Simulation summary

Q: What does PET-MAD-S 1.6 (machine-learned potential) give for CuSbN2 [I-42d]?
A: The elastic stiffness constant C44 is 59.97 GPa, the isotropic Poisson ratio (VRH) is 0.355, the polycrystalline longitudinal sound velocity is 5.389 km s⁻¹, the polycrystalline shear wave velocity is 2.554 km s⁻¹ and the ΘD (elastic) is 361.8 K.

Q: What does Stillinger-Weber (force field) give for Zn6S5Te [P3m1]?
A: The elastic stiffness constant C44 is 24.50 GPa, the isotropic Poisson ratio (VRH) is 0.354, the polycrystalline longitudinal sound velocity is 5.846 km s⁻¹, the polycrystalline shear wave velocity is 2.779 km s⁻¹ and the ΘD (elastic) is 334.8 K.

Task: estimate the GGA-PBEsol result for the cadmium mercury telluride Cd2HgTe3 [P3m1].
Answer: elastic stiffness constant C44 11.81 GPa, isotropic Poisson ratio (VRH) 0.352, polycrystalline longitudinal sound velocity 3.027 km s⁻¹, polycrystalline shear wave velocity 1.444 km s⁻¹ and ΘD (elastic) 148.8 K

Task: estimate the rigid-ion Morse (force field) result for Zn2TiGeO6 [R3].
Answer: elastic stiffness constant C44 51.22 GPa, isotropic Poisson ratio (VRH) 0.305, polycrystalline longitudinal sound velocity 7.037 km s⁻¹, polycrystalline shear wave velocity 3.729 km s⁻¹ and ΘD (elastic) 575.2 K

Task: estimate the SevenNet-0 (machine-learned potential) result for CaHfO2F2 [R3m].
Answer: elastic stiffness constant C44 69.94 GPa, isotropic Poisson ratio (VRH) 0.307, polycrystalline longitudinal sound velocity 5.654 km s⁻¹, polycrystalline shear wave velocity 2.982 km s⁻¹ and ΘD (elastic) 428.0 K

Task: estimate the PET-MAD-S 1.6 (machine-learned potential) result for the tungsten phosphide WP [P-6m2].
Answer: elastic stiffness constant C44 158.6 GPa

Q: What does MACE-MPA-0 (machine-learned potential) give for CdGeN2 [R3m]?
A: The elastic stiffness constant C44 is 31.01 GPa, the isotropic Poisson ratio (VRH) is 0.350, the polycrystalline longitudinal sound velocity is 5.163 km s⁻¹, the polycrystalline shear wave velocity is 2.480 km s⁻¹ and the ΘD (elastic) is 343.6 K.

Q: What does EAM (force field) give for L10 NiCu [P4/mmm]?
A: The elastic stiffness constant C44 is 107.2 GPa, the isotropic Poisson ratio (VRH) is 0.281, the polycrystalline longitudinal sound velocity is 5.229 km s⁻¹, the polycrystalline shear wave velocity is 2.886 km s⁻¹ and the ΘD (elastic) is 426.2 K.

Task: estimate the GGA-PBEsol result for Zn2HgS2Se [P3m1] (remark: doubtful).
Answer: elastic stiffness constant C44 16.83 GPa, isotropic Poisson ratio (VRH) 0.355, polycrystalline longitudinal sound velocity 3.948 km s⁻¹, polycrystalline shear wave velocity 1.872 km s⁻¹ and ΘD (elastic) 223.2 K

Q: What does GFN1-xTB (tight binding) give for Al4P3As [I-42m]?
A: The elastic stiffness constant C44 is 47.69 GPa, the isotropic Poisson ratio (VRH) is 0.279, the Vickers hardness (empirical model) is 5.433 GPa, the polycrystalline longitudinal sound velocity is 6.631 km s⁻¹, the polycrystalline shear wave velocity is 3.670 km s⁻¹ and the ΘD (elastic) is 438.3 K.

Measurements on Ag (Fm-3m) find a C44 of 46.1 GPa (single crystal), a Poisson's ratio of 0.37 (fcc), a longitudinal speed of sound of 3.65 km/s (polycrystal, 295 K), a transverse speed of sound of 1.61 km/s (polycrystal, 295 K) and a Debye temperature of 212 K.
Task: estimate the optB88-vdW result for fcc Ag.
Answer: elastic stiffness constant C44 41.83 GPa, isotropic Poisson ratio (VRH) 0.372, polycrystalline longitudinal sound velocity 3.654 km s⁻¹, polycrystalline shear wave velocity 1.651 km s⁻¹ and ΘD (elastic) 212.7 K

Q: What does r2SCAN+rVV10 give for the Re-Al compound ReAl [P4/mmm] (same cell size and shape as MnAl)?
A: The elastic stiffness constant C44 is 169.9 GPa.

Q: What does SevenNet-l3i5 (machine-learned potential) give for the cobalt nickel germanide Co4NiGe10 [I4/mmm]?
A: The elastic stiffness constant C44 is 24.66 GPa, the isotropic Poisson ratio (VRH) is 0.414, the polycrystalline longitudinal sound velocity is 4.354 km s⁻¹, the polycrystalline shear wave velocity is 1.667 km s⁻¹ and the ΘD (elastic) is 229.1 K.

Task: estimate the PET-MAD-S 1.6+D3(BJ) (machine-learned potential) result for the rubidium titanium platinum hydride Rb4TiPtH12 [P-3m1].
Answer: elastic stiffness constant C44 14.68 GPa, isotropic Poisson ratio (VRH) 0.178, polycrystalline longitudinal sound velocity 3.207 km s⁻¹, polycrystalline shear wave velocity 2.007 km s⁻¹ and ΘD (elastic) 265.4 K

Q: What does MACE-MPA-0 (machine-learned potential) give for the lanthanum gallium aluminum oxide La2GaAlO6 [P4/mmm]?
A: The elastic stiffness constant C44 is 118.4 GPa.

Q: What does GGA-PBE give for PtIn2 [Fm-3m]?
A: The elastic stiffness constant C44 is 29.42 GPa, the isotropic Poisson ratio (VRH) is 0.363, the polycrystalline longitudinal sound velocity is 3.518 km s⁻¹, the polycrystalline shear wave velocity is 1.631 km s⁻¹ and the ΘD (elastic) is 193.8 K.